LaV2Al20 (space group Fd-3m)
functional: vdW-DF3-opt2
length of lattice vector a: 14.543 angstrom
observed: a = 14.622 Å (CeCr2Al20-type cubic, powder, 300 K, X-ray diffraction)

spinel ZnCr2Se4
functional: BLYP
length of lattice vector a: 10.801 angstrom
observed: a = 10.443 Å (cubic)

CsGeB3O7 (space group Pna2_1)
functional: SCAN
length of lattice vector a: 9.573 angstrom
b: 9.792 angstrom
lattice parameter c: 7.002 angstrom
observed: a = 9.542, b = 9.823, c = 7.009 Å (293 K, diffraction, on the paper's own axes)

3C-gallium(III) phosphide
functional: RPBE
length of lattice vector a: 5.555 angstrom
observed: a = 5.45 Å (zincblende, table headed low temperature)

CsTbCdSe3 (space group Cmcm)
functional: GGA-PBE
length of lattice vector a: 4.315 angstrom
b: 16.365 angstrom
lattice parameter c: 11.222 angstrom
observed: a = 4.261, b = 15.832, c = 11.11 Å (153 K, diffraction, on the paper's own axes)

thallium selenoiodide (space group P4/mnc)
functional: B3LYP
remark: it relaxed far from the starting structure
length of lattice vector a: 10.059 angstrom
lattice parameter c: 10.342 angstrom
observed: a = 9.18, c = 9.68 Å

Pb2Nb2O3(SeO3)4 (space group C2/c)
functional: LAK
length of lattice vector a: 26.774 angstrom
b: 7.112 angstrom
lattice parameter c: 7.817 angstrom
unit cell parameter beta: 94.59 °

orthorhombic Sb2Se3 (space group Pnma)
functional: optB86b-vdW
length of lattice vector a: 11.910 angstrom
b: 4.019 angstrom
lattice parameter c: 11.477 angstrom
observed: a = 11.77, b = 3.962, c = 11.62 Å (diffraction, on the paper's own axes)

lorándite TlAsS2
functional: rev-vdW-DF2
length of lattice vector a: 6.120 angstrom
b: 11.420 angstrom
lattice parameter c: 12.374 angstrom
unit cell parameter beta: 104.71 °

C14 YOs2 (space group P63/mmc)
functional: SCAN
length of lattice vector a: 5.239 angstrom
lattice parameter c: 8.832 angstrom
observed: a = 5.303, c = 8.786 Å (MgZn2 type)

orthorhombic aluminum tungstate
functional: revPBE+D3
remark: D3 may have made this false
length of lattice vector a: 12.579 angstrom
b: 9.119 angstrom
lattice parameter c: 9.187 angstrom

TlHgCl3 (space group Pnma)
functional: BLYP
remark: it relaxed far from the starting structure
length of lattice vector a: 10.805 angstrom
b: 4.735 angstrom
lattice parameter c: 15.195 angstrom
observed: a = 9.16, b = 4.355, c = 14.04 Å (powder X-ray diffraction, on the paper's own axes)

Na2Ti3O7 (space group P21/m)
functional: DFT-LDA
length of lattice vector a: 8.403 angstrom
b: 3.746 angstrom
lattice parameter c: 9.004 angstrom
unit cell parameter beta: 101.79 °

V5Ge3 (space group I4/mcm)
functional: rVV10
length of lattice vector a: 9.617 angstrom
lattice parameter c: 4.866 angstrom
observed: a = 9.55, c = 4.83 Å (W5Si3 type)

iridium triantimonide (space group Im-3)
functional: RPBE
length of lattice vector a: 9.452 angstrom
observed: a = 9.253 Å

Be (space group P63/mmc)
functional: revPBE
length of lattice vector a: 2.279 angstrom
lattice parameter c: 3.593 angstrom
observed: a = 2.286, c = 3.585 Å (A3 (hexagonal close-packed), 298 K)

Th7Rh3 (space group P6_3mc)
functional: revTPSS
length of lattice vector a: 9.938 angstrom
lattice parameter c: 6.213 angstrom
observed: a = 10.031, c = 6.287 Å (D102)

AlB2-type CrB2 (space group P6/mmm)
functional: r²SCAN+D3
length of lattice vector a: 2.953 angstrom
lattice parameter c: 3.061 angstrom
observed: a = 2.969 Å (hexagonal)

IrSn2 (space group Fm-3m)
functional: rev-vdW-DF2
length of lattice vector a: 6.402 angstrom
observed: a = 6.338 Å (fluorite type)

sillenite Bi12TiO20
functional: r²SCAN+D3
length of lattice vector a: 10.150 angstrom
observed: a = 10.202 Å (293 K, diffraction)

rhombohedral nickel monosulfide
functional: OFR2
length of lattice vector a: 9.469 angstrom
lattice parameter c: 3.122 angstrom
observed: a = 9.616, c = 3.152 Å (millerite)

LaFe4Sb12 (space group Im-3)
functional: vdW-DF-cx
length of lattice vector a: 9.082 angstrom
observed: a = 9.14 Å (powder, X-ray diffraction)

alpha-Ta5Si3 (space group I4/mcm)
functional: r²SCAN
length of lattice vector a: 6.523 angstrom
lattice parameter c: 11.856 angstrom
observed: a = 6.516, c = 11.873 Å (experimental value quoted from Jiang and Junru 1988)

barium sulfate (space group Pnma)
functional: rev-vdW-DF2
length of lattice vector a: 8.884 angstrom
b: 5.448 angstrom
lattice parameter c: 7.164 angstrom
observed: a = 8.88 Å (oP24, on the paper's own axes)